{"compound": "scheelite-type NaIO₄", "space_group": "I4₁/a, no. 88", "method": "GGA-PBE", "bulk modulus [GPa]": 25}
{"compound": "Ta₅MoTe₄", "space_group": "C2/m, no. 12", "method": "the learned potential PET-MAD, at its own relaxed structure and not DFT's", "volume V after geometry optimisation with a machine-learned force field [Å3/atom]": 23.09, "formation energy ΔEf with structures relaxed and evaluated by a machine-learned interatomic potential [eV atom⁻¹]": -0.272, "MLIP energy above competing phases (MLIP-relaxed structures) [meV per atom]": 65}
{"compound": "GaAl(BO₃)₂", "space_group": "C2, no. 5", "method": "r²SCAN", "bulk modulus [GPa]": 221}
{"compound": "La₂Bi₄Te₇F₄", "space_group": "R3̄m, no. 166", "method": "r2SCAN+rVV10", "crystal density [g/cm3]": 7.31, "E_hull (compound itself excluded from the hull) [meV per atom]": 16, "cohesive energy of the solid [eV atom⁻¹]": 4.10}
{"compound": "MgHf₄OsRh₄", "space_group": "R3̄m, no. 166", "method": "GGA-PBE", "net spin moment [μ_B/atom]": 0.00}
{"compound": "MnPd2Cu", "space_group": "Fm-3m", "method": "r²SCAN", "ΔEf [eV atom⁻¹]": -0.35}
{"compound": "CdB₂O₄", "space_group": "P2₁/c, no. 14", "method": "r²SCAN", "net spin moment [μ_B/atom]": 0.00}
{"compound": "Cs4CaCr3Cl12", "space_group": "Im-3", "method": "r²SCAN", "conduction band edge spin splitting [eV]": 1.85}
{"compound": "Ti₃NbC₄", "space_group": "I4/mmm, no. 139", "method": "r²SCAN", "calculated band-gap energy [eV]": 0.00}
{"compound": "Mg2Co3Zn", "space_group": "P63/mmc", "method": "r²SCAN", "net spin moment [μ_B/atom]": 0.71}
{"compound": "Gd₃PdAg₂Al₃", "space_group": "P6̄2m, no. 189", "method": "r²SCAN", "volume [Å3/atom]": 21.2}
{"compound": "HgGa₂CrCl₈", "space_group": "P1̄, no. 2", "method": "r2SCAN+U", "ΔEf [eV atom⁻¹]": -1.16}
{"compound": "MgCl2", "space_group": "Pa-3", "method": "r²SCAN", "crystal density [g/cm3]": 2.61, "E_hull (compound itself excluded from the hull) [meV per atom]": 115, "measured": "MgCl2 (R-3m): density 2.316 g/cm³ (293 K)"}
{"compound": "YCoB₄", "space_group": "Cmcm, no. 63", "method": "r²SCAN", "calculated band-gap energy [eV]": 0.00}
{"compound": "Na₂CuP", "space_group": "Cmcm, no. 63", "method": "HSE", "ΔEf [eV atom⁻¹]": -0.44}
{"compound": "Li₃BeMnN₄", "space_group": "P4̄2m, no. 111", "method": "GGA-PBE", "ΔEf [eV atom⁻¹]": -0.42}
{"compound": "Gd₃Re₂B₁₀", "space_group": "P2/m, no. 10", "method": "GGA-PBE", "volume [Å3/atom]": 11.0}
{"compound": "LiMgAs", "space_group": "F-43m", "method": "r²SCAN", "volume [Å3/atom]": 19.6}
{"compound": "α-NaFeO₂", "space_group": "R3̄m, no. 166", "system": "element: Fe", "method": "r2SCAN, calibrated", "⁵⁷Fe isomer shift [mm/s]": 0.49}
{"compound": "Mn₂FePd₅As", "space_group": "I4̄m2, no. 119", "method": "r²SCAN", "volume [Å3/atom]": 15.3}
{"compound": "SrZn2", "space_group": "Imma", "method": "GGA-PBE", "crystal density [g/cm3]": 4.99, "E_hull (compound itself excluded from the hull) [meV per atom]": -30, "cohesive energy of the solid [eV atom⁻¹]": 1.52, "total density of states (TDOS) at EF [per eV per atom]": 0.62}
{"compound": "LiVCl₃", "space_group": "P6₃22, no. 182", "system": "element: V", "method": "PBEsol+U+V", "average linear-response Hubbard U [eV]": 5.15, "average metal–ligand intersite Hubbard V from linear response [eV]": 0.16, "d-state share of the valence band edge calculated with PBEsol+U+V [%]": 60}
{"compound": "LiTlO₂", "space_group": "I4₁/amd, no. 141", "method": "GGA-PBE", "volume [Å3/atom]": 12.5}
{"compound": "YTh2Mg3", "space_group": "P-3m1", "method": "r²SCAN", "elastic shear modulus [GPa]": 28, "Young modulus [GPa]": 70}
{"compound": "Ca2B2O5", "space_group": "P-1", "method": "r²SCAN", "bulk modulus [GPa]": 91}
{"compound": "CuHgReO₄", "space_group": "F4̄3m, no. 216", "method": "r²SCAN", "net spin moment [μ_B/atom]": 0.00}
{"compound": "Co₃O₄", "space_group": "I4̄, no. 82", "method": "r2SCAN+U+rVV10", "largest atomic magnetic moment [Bohr magnetons]": 2.75, "μ_0M_s [T]": 0.38, "E(lowest non-FM order) − E(FM) [meV per magnetic atom]": -180, "measured": "Co3O4 (normal spinel, Fd-3m): ordered moment 3.02 μB (for Co)"}
{"compound": "CsFeO₂", "space_group": "P2₁2₁2₁, no. 19", "method": "r2SCAN+U", "volume [Å3/atom]": 18.7}
{"compound": "ordered Zr₀.₂Ti₀.₈N", "space_group": "R3̄m, no. 166", "method": "GGA-PBE", "elastic shear modulus [GPa]": 169, "Young modulus [GPa]": 420}
{"compound": "ScCo₃Be₂", "space_group": "P6/mmm, no. 191", "method": "GGA-PBE", "volume [Å3/atom]": 11.6}
{"compound": "W₃CoB₄", "space_group": "Pmm2, no. 25", "method": "r²SCAN", "crystal density [g/cm3]": 13.89, "E_hull (compound itself excluded from the hull) [meV per atom]": 78, "cohesive energy of the solid [eV atom⁻¹]": 6.99, "total density of states (TDOS) at EF [per eV per atom]": 0.34}
{"compound": "CsCaCl₃", "space_group": "Pm3̄m, no. 221", "method": "r²SCAN", "volume [Å3/atom]": 31.6}